Crystal	Space group	Case	Functional	Remark	Result	observed
AgHg2AlS4	No. 121	-	PBEsol	-	C33 76.83 GPa; C44 24.34 GPa; ν (Hill average) 0.376; polycrystalline longitudinal sound velocity 3.875 km s⁻¹; aggregate shear-wave velocity VS 1.728 km s⁻¹; Debye temperature derived from elastic moduli 204.4 K	-
AlB3P2As2	P3m1	+1% biaxial strain in the (0001) plane	PET-OMat-S (machine-learned potential)	-	E_strain 1.840 meV atom⁻¹; average in-plane stress (tensile positive) 2.038 GPa	-
SrCaCdTeO6	No. 8	cell parameters taken from SrCaMgTeO6	HLE16	-	computed lowest direct bandgap 3.191 eV	-
SrCaLi2HfSe5	No. 8	-	MACE-MPA-0+D3(BJ) (machine-learned potential)	-	isotropic shear modulus μ (Hill approximation) 28.00 GPa; modulus of elasticity (Hill average) 70.92 GPa; highest Γ-point phonon frequency of the simulation cell 445.0 cm^-1; mixing energy relative to Sr2Li2HfSe5 and Ca2Li2HfSe5 in the C2/m structure 2.736 meV atom⁻¹; ν (Hill average) 0.266; polycrystalline longitudinal sound velocity 4.093 km s⁻¹	-
LaZn3Ga	No. 107	-	HISS+SOC	-	computed energy band gap 0.00 eV	-
Pt8PdAu3	No. 12	-	MACE-MPA-0 (machine-learned potential)	-	enthalpy of formation 0.03 eV/atom	-
TaVPt2	No. 123	-	r2SCAN	-	computed energy band gap 0.00 eV	-
Y2SiSe	No. 166	-	r2SCAN	-	average DOS within approximately ±0.2 eV of the Fermi level 0.172 states/eV per atom; average band velocity magnitude at EF 5.026 10⁵ m/s; polarization-averaged intraband plasma energy 2.147 eV; basal-plane Drude plasma energy ħω_p 2.254 eV; Drude plasma energy ħω_p along the c axis 1.913 eV; ρ0λ averaged over transport directions 60.39 10⁻¹⁶ Ω m²	-
tungsten oxytribromide (WOBr3)	No. 12	+1% uniaxial strain parallel to [100]	vdW-DF-cx	-	average volume per atom 24.7 Å³/atom	-
TiV2Sb	No. 131	-	rev-vdW-DF2	-	enthalpy of formation -0.16 eV/atom	-
Hf2Mn3Ir	R-3m	-3% biaxial strain in the (11-20) plane	r2SCAN	not the ground state; without LO-TO splitting	ω_max(Γ) 376 cm^-1	-
VRh3	Pm-3m	-2.4% uniaxial strain along [001]	HSE06	-	lowest ω_opt(Γ) (< 0 if imaginary) 121.3 cm^-1	-
MgPb2SnSe3S	No. 6	-	HSE06	-	average volume per atom 26.4 Å³/atom	-
1T-nickel ditelluride	-	-	PBEsol	-	bulk modulus B 65 GPa	bulk modulus = 53.3 GPa (synchrotron powder XRD at room temperature)
NaLiH4O2BrI	No. 6	-	HSE06	-	computed energy band gap 4.93 eV	-
Si4C3Ge	I-42m	-	LDA	doubtful: the gap is so narrow that the bands may be crossed or inverted	computed lowest direct bandgap 0.145 eV	-
Cd4ZnS2Te3	No. 160	-	LDA	-	average volume per atom 28.5 Å³/atom	-
ZrAuIn	No. 216	-	optB88-vdW	-	computed lowest direct bandgap 0.491 eV	-
Li2CoSnO4	No. 10	-	MACE-MPA-0 (machine-learned potential)	-	highest Γ-point phonon frequency of the simulation cell 539.4 cm^-1	-
TaSnSSe3	P3m1	-	r²SCAN+rVV10	-	average volume per atom 23.1 Å³/atom	-
Nb10SnPb	No. 12	-0.75% uniaxial strain parallel to [100]	PET-OMAD-S (machine-learned potential)	-	lowest ω_opt(Γ) (< 0 if imaginary) 68.57 cm^-1	-
B1 hafnium mononitride	-	+1.6% [111] uniaxial strain, lateral dimensions fixed	r2SCAN	-	mean nearest-neighbour (NN) spacing 2.275 angstrom; shortest Hf nearest-neighbour distance 2.275 angstrom; longest Hf bond length in the first coordination shell 2.275 angstrom	-
Ag2AcLaSe4	P2/m	-	HSE06	-	computed lowest direct bandgap 2.879 eV; isotropic shear modulus μ (Hill approximation) 10.47 GPa; modulus of elasticity (Hill average) 29.34 GPa; ν (Hill average) 0.401; polycrystalline longitudinal sound velocity 3.033 km s⁻¹; aggregate shear-wave velocity VS 1.233 km s⁻¹	-
Hf2GeSiO8	No. 35	-	PBEsol	-	me* 0.63 mₑ	-